rock-salt YbP
functional: r²SCAN
spin moment at the Yb site: 0.62 μB
experimental value: ordered moment 0.79 μB (for Yb)

YbFe2O4 (R-3m, No. 166)
functional: vdW-DF2
spin moment at the Yb site: 0.56 μB
spin moment at the Fe site: 3.37 μB
spin moment at the O site: 0.17 μB

YbPO4 (I41/amd)
functional: RPBE
spin moment at the Yb site: 0.78 μB

Yb2Ti2O7 (Fd-3m, No. 227)
functional: r2SCAN0
spin moment at the Yb site: 0.98 μB
experimental value: ordered moment 0.87 μB (for Yb, neutron powder diffraction)